First-principles data

cubic PdAsS (P2_13, No. 198), P replacing S, substitution level 1/8 / r2SCAN / lattice parameter a 5.978 Å / ⟨d_NN⟩ (dopant site, 4-fold coordination) 2.409 Å / atomic volume change ΔΩ/Ω_0 -0.673 %
vacancy-ordered double perovskite potassium hexachlorotitanate / r2SCAN / lattice parameter a 9.821 Å [expt.: a = 9.792 Å (diffraction)]
orthorhombic Cu2GeS3 (copper germanium sulfide) (Imm2, No. 44), Pt replacing Ge, substitution level 1/5 / r2SCAN / lattice parameter a 3.765 Å / lattice constant b 11.05 Å / cell length c 5.259 Å / ⟨d_NN⟩ (dopant site, 4-fold coordination) 2.322 Å / atomic volume change ΔΩ/Ω_0 -0.373 %
Ag2InGa2Sn3 (C222) / r2SCAN (remark: doubtful: the k-mesh, or the interpolation on it, may be too coarse) / lattice parameter a 6.376 Å / lattice constant b 8.491 Å / cell length c 6.567 Å